Calculated properties

When A15 Ti3Ir is calculated with DFT-PBEsol, the volume per atom is 15.2 Å^3/atom. In the lab, it shows a volume of 15.71 Å³/atom (diffraction).

We ran DFT-HSE06 on TaRhPtCu [F-43m] and found that its computed electronic band gap is 0.00 eV.

We ran DFT-PBEsol on LaPd4In2 [I4/mmm] and found that its minimum optical phonon frequency ω_min at the Γ point (imaginary modes negative) is 68.36 cm-1, its ρ_ph(300 K) in the ab plane is 13.97 μΩ cm, its phonon-limited electrical resistivity ρ_c at 300 K is 16.11 μΩ cm, its electron-phonon mass enhancement parameter λ is 0.314 and its electronic mean free path ℓ at 300 K is 9.702 nm.

When HfTa2W3 [Amm2] (at the lattice parameters of TiTa2W3) is calculated with DFT-r2SCAN, the DOS within ~0.2 eV of E_F is 0.811 states/eV per atom, the Drude plasma energy ħω_p averaged over directions is 6.756 eV and the (ρλ)_avg over directions is 6.897 10⁻¹⁶ Ω m².

We ran DFT-r2SCAN on Zr2Ge [P4/nmm] and found that its ρ(300 K) is 40.8 μΩ cm.

When TiNbWAg [Pmmm] (at the lattice parameters of TiNbWRu) is calculated with DFT-PBEsol, the DOS within ~0.2 eV of E_F is 0.806 states/eV per atom, the average v_F is 4.078 10⁵ m/s, the Drude plasma energy ħω_p averaged over directions is 5.403 eV and the (ρλ)_avg over directions is 8.472 10⁻¹⁶ Ω m².

When LaTeI [P4/nmm] is calculated with DFT-r2SCAN, the computed electronic band gap is 0.99 eV.

When B4P2AsSb [R3m] is calculated with mTASK, the computed direct band gap is 2.188 eV.

When CaZnSn [P6_3mc] (pressure: 1 GPa) is calculated with DFT-r2SCAN (remark: without LO-TO splitting), the highest Γ-point phonon frequency is 230 cm-1.

We ran PET-OMat-S (machine-learned potential) on AlB3P2As2 [P3m1] (+2% biaxial strain in the (0001) plane) and found that its volume per atom is 15.1 Å^3/atom.

When CdSbO2F [P2_1/m] (biaxial ε_∥ = +0.5%, (100) plane) is calculated with HLE17, the computed direct band gap is 3.201 eV.

When Sc2AuIn [P4/mmm] (pressure: 2 GPa) is calculated with DFT-PBEsol, the minimum optical phonon frequency ω_min at the Γ point (imaginary modes negative) is 78.73 cm-1.

When HfAu3S4 [P-43m] is calculated with DFT-PBEsol (remark: without LO-TO splitting), the highest Γ-point phonon frequency is 338 cm-1.

We ran DFT-r2SCAN on BaSr4Ca [P4/mmm] and found that its E_form is 0.01 eV/atom.

When ordered Sc0.5Al0.5N [P4/mmm] (biaxial ε_∥ = -0.8%, (001) plane) is calculated with DFT-r2SCAN, the volume per atom is 9.9 Å^3/atom.

When NbV3Ni2 [Fmm2] is calculated with PET-OMat-S (machine-learned potential), the E_form is -0.06 eV/atom.

We ran DFT-PBEsol on selenium dioxide [P4_12_12] and found that its mean clamped-ion dielectric constant is 5.196, its n_∞ (orientational average) is 2.280 and its Δn (n_e − n_o) is 0.116. Measurements on SeO2 (P42/mbc) find a refractive index of 1.76 (at 589 nm) and a size of the birefringence of 0.03 (at 589 nm).

When PGaSO6 [P312] is calculated with DFT-HSE06, the computed electronic band gap is 2.02 eV.

When TaSnS2Se2 [P3m1] is calculated with r2SCAN+D3(BJ), the minimum optical phonon frequency ω_min at the Γ point (imaginary modes negative) is -57.03 cm-1.

When Al5N2As3 [I-4m2] is calculated with DFT-r2SCAN (remark: doubtful), the minimum optical phonon frequency ω_min at the Γ point (imaginary modes negative) is 79.92 cm-1.

We ran DFT-r2SCAN on lithium hexafluorotantalate [Fm-3m] (at the lattice parameters of LiVF6) and found that its average nearest-neighbor distance ⟨d_NN⟩ is 1.891 Å and its mean distance d_avg of the 6 nearest atoms from the Ta site is 1.891 Å.

When LaCuSi [P-6m2] is calculated with r2SCAN-L, the volume per atom is 21.4 Å^3/atom. In the lab, LaCuSi (P63/mmc) shows a volume of 21.41 Å³/atom (diffraction).

We ran DFT (LDA) on ordered PbSe0.8Te0.2 [R3m] and found that its volume per atom is 35.7 Å^3/atom.

We ran MACE-MPA-0 (machine-learned potential) on NaCuGaBO4 [I-4] and found that its volume per atom is 10.5 Å^3/atom.